Within DFT-HSE06, Ga2AlAsSe3 (Cm, no. 8) is found to have an enthalpy of formation of -0.7 eV per atom.

Within DFT-PBEsol, Ge2Bi2Te5 (Cm, no. 8) is found to have an enthalpy of formation of -0.1 eV per atom. In experiments on Ge2Bi2Te5 (P-3m1), the formation enthalpy is -210 kJ/mol (powder, 298 K, EMF of concentration cells).

Within SCAN+rVV10, BaTiAs2 (Cmcm, no. 63) is found to have an enthalpy of formation of -1.1 eV per atom.

Sc4TiMnCo6 (P-3m1, no. 164) was studied in DFT-r2SCAN (remark: doubtful), where its enthalpy of formation equals -0.3 eV per atom.

La2RuAlO6 (R-3) was studied in rSCAN (remark: doubtful: it includes the strain energy of another functional's geometry), where its enthalpy of formation equals -3.0 eV per atom.

Ba3SrAu2O (Cmme, no. 67) was studied in DFT-PBEsol, where its enthalpy of formation equals -1.1 eV per atom.

Within DFT-r2SCAN, TaZrSe2 (P6_3/mmc, no. 194) is found to have an enthalpy of formation of -0.6 eV per atom.

Within DFT-r2SCAN, Nb2Mn4GeSi (P4/mmm) (remark: doubtful: it relaxed to a cell whose proportions differ from the given one's by over 8%) is found to have an enthalpy of formation of -0.1 eV per atom.

Within vdW-DF3-opt1, ordered TaW0.5Mo0.5Se4 (P-6m2, no. 187) (remark: doubtful: it includes the strain energy of another functional's geometry) is found to have an enthalpy of formation of -0.7 eV per atom.

Within DFT-r2SCAN, Au8In2Bi (P-1, no. 2) is found to have an enthalpy of formation of -0.1 eV per atom.

delafossite copper(I) ferrite was studied in vdW-DF-C09 (remark: doubtful: it includes the strain energy of another functional's geometry), where its enthalpy of formation equals -1.1 eV per atom. In the lab, CuFeO2 (R-3m) shows a formation enthalpy of -127.3 kcal/mol (single crystal, 298 K).

Fe7Pt2Pd5 (P4/mmm, no. 123) was studied in PET-OMat-S (machine-learned potential), where its enthalpy of formation equals -0.1 eV per atom.

Within MS-PBEl, TiSnZrS6 (P-31c, no. 163) (remark: doubtful: it includes the strain energy of another functional's geometry) is found to have an enthalpy of formation of -1.0 eV per atom.

Within SevenNet-l3i5 (machine-learned potential), Sc3RhRu2Ge3 (Amm2, no. 38) is found to have an enthalpy of formation of -0.9 eV per atom.

RbKCdTe (F-43m, no. 216) was studied in DFT-r2SCAN, where its enthalpy of formation equals -0.7 eV per atom.

Within DFT (LDA), ZrTaSe4 (P-3m1) (remark: doubtful: it includes the strain energy of another functional's geometry) is found to have an enthalpy of formation of -1.0 eV per atom.

Within DFT (LDA), ordered MoS1.5Se0.5 (R3m, no. 160) (remark: doubtful: it includes the strain energy of another functional's geometry) is found to have an enthalpy of formation of -1.0 eV per atom.

Sc6RuSe2 (P-62m) was studied in MACE-MPA-0 (machine-learned potential), where its enthalpy of formation equals -0.9 eV per atom.

HfPdSi (Pnma, no. 62) was studied in PET-MAD-S 1.6 (machine-learned potential), where its enthalpy of formation equals -1.0 eV per atom.

ordered Ta0.5Nb1.5RuSi2 (Cm, no. 8) was studied in r²SCAN+rVV10 (remark: doubtful: it includes the strain energy of another functional's geometry), where its enthalpy of formation equals -0.7 eV per atom.

Within PET-OMat-S (machine-learned potential), Ca4Ir2TiPtN4 (Fmmm) is found to have an enthalpy of formation of -0.8 eV per atom.

Within MS2, WMoO6 (R3m) (remark: doubtful: it includes the strain energy of another functional's geometry) is found to have an enthalpy of formation of -2.1 eV per atom.

Within PET-OMat-S (machine-learned potential), Hg2ZnTe3 (P-3m1, no. 164) is found to have an enthalpy of formation of -0.1 eV per atom.

CuGe2O5 (P-1, no. 2) was studied in BLYP+D3(BJ) (remark: doubtful: it includes the strain energy of another functional's geometry), where its enthalpy of formation equals -1.2 eV per atom.